Calculated properties

ZnBeSi₂N₄ in Pc, atoms: as cut
functional: DD-RSH-CAM
calculated DD-RSH-CAM band gap: 6.86 eV

BeCdGe₂As₄ in I-4
functional: DD-RSH-CAM
calculated DD-RSH-CAM band gap: 1.02 eV

AlPO₄ (aluminum phosphate) in P2₁
functional: DD-RSH-CAM
calculated DD-RSH-CAM band gap: 11.11 eV
observed: AlPO4 (phase not stated): optical gap 8.1 eV

Cu₂CdSnSeS₃ in Cm
functional: DD-RSH-CAM
calculated DD-RSH-CAM band gap: 1.60 eV

In₂AlP₃ in I-4m2
functional: DD-RSH-CAM
calculated DD-RSH-CAM band gap: 2.19 eV

ordered Mg₀.₂Zn₀.₈Te in P3m1
functional: DD-RSH-CAM
calculated DD-RSH-CAM band gap: 2.71 eV

Zn₂GaO₂N in Cmc2₁, against: GaN
functional: DD-RSH-CAM
calculated DD-RSH-CAM band gap: 3.15 eV

Al2TeSe2 in I41md
functional: DD-RSH-CAM
calculated DD-RSH-CAM band gap: 3.78 eV

GeTe₂ (germanium ditelluride) in I-42d
functional: DD-RSH-CAM
calculated DD-RSH-CAM band gap: 0.85 eV
observed: GeTe2 (phase not stated): optical gap 0.7 eV (film, crystallised by annealing at 200 C, 100 nm thick, Tauc plot)

LaYO₂(O₂) in Cm
functional: DD-RSH-CAM
calculated DD-RSH-CAM band gap: 6.96 eV

Mg₃Te₂Se in Cc
functional: DD-RSH-CAM
calculated DD-RSH-CAM band gap: 3.88 eV

orthorhombic beryllium silicon nitride in Pna2₁, atoms: as cut
functional: DD-RSH-CAM
calculated DD-RSH-CAM band gap: 7.50 eV

Ag₂HgSiTe₂Se₂ in C2
functional: DD-RSH-CAM
calculated DD-RSH-CAM band gap: 1.27 eV

orthorhombic perovskite lanthanum yttrium oxide
functional: DD-RSH-CAM
calculated DD-RSH-CAM band gap: 7.67 eV

Ag₂HgGeS₄ in Pc
functional: DD-RSH-CAM
calculated DD-RSH-CAM band gap: 1.95 eV

cubic barium stannate in Pm-3m
functional: DD-RSH-CAM
calculated DD-RSH-CAM band gap: 3.85 eV
observed: band gap 3.1 eV (perovskite)

Pb₃SnTe₄ in P4/mmm
functional: DD-RSH-CAM
calculated DD-RSH-CAM band gap: 0.31 eV

Mg2PN3 in Cmc21
functional: DD-RSH-CAM
calculated DD-RSH-CAM band gap: 6.02 eV
observed: band gap 5.0 eV (powder, diffuse reflectance)

ordered Mg₀.₅Cd₀.₅GeP₂ in I-4
functional: DD-RSH-CAM
calculated DD-RSH-CAM band gap: 2.23 eV

Mg₂ZnO₃ in P-3m1
functional: DD-RSH-CAM
calculated DD-RSH-CAM band gap: 6.78 eV

NaPF₆ (sodium hexafluorophosphate) in Fm-3m
functional: DD-RSH-CAM
calculated DD-RSH-CAM band gap: 15.93 eV

Bi₂GeTe₄ in R-3m
functional: DD-RSH-CAM
calculated DD-RSH-CAM band gap: 0.59 eV
observed: band gap 0.18 eV

Ag₂CdSiTe₄ in I-42m
functional: DD-RSH-CAM
calculated DD-RSH-CAM band gap: 1.32 eV

cristobalite-type boron arsenate in I-4
functional: DD-RSH-CAM
calculated DD-RSH-CAM band gap: 9.47 eV

MgAl₂GeN₄ in I-42m
functional: DD-RSH-CAM
calculated DD-RSH-CAM band gap: 5.49 eV

chalcopyrite lithium aluminum telluride
functional: DD-RSH-CAM
calculated DD-RSH-CAM band gap: 3.60 eV

MgCN₂ (magnesium cyanamide) in R-3m
functional: DD-RSH-CAM
calculated DD-RSH-CAM band gap: 6.82 eV

La₄Ti₃O₁₂ in R-3
functional: DD-RSH-CAM
calculated DD-RSH-CAM band gap: 5.48 eV
observed: band gap 3.95 eV (powder, diffuse reflectance onset)

luzonite-type In₀.₂₅Ga₀.₇₅N
functional: DD-RSH-CAM
calculated DD-RSH-CAM band gap: 2.41 eV
observed: In0.25Ga0.75N (alloy, P63mc): band gap 2.55 eV (film, 105 nm, 295 K, optical transmission)

chalcopyrite copper gallium telluride
functional: DD-RSH-CAM
calculated DD-RSH-CAM band gap: 1.92 eV
observed: band gap 1.18 eV (chalcopyrite)

ZnSnF₄ in C2
functional: DD-RSH-CAM
calculated DD-RSH-CAM band gap: 6.05 eV

LaP₃O₉ (lanthanum metaphosphate) in C222₁
functional: DD-RSH-CAM
calculated DD-RSH-CAM band gap: 10.17 eV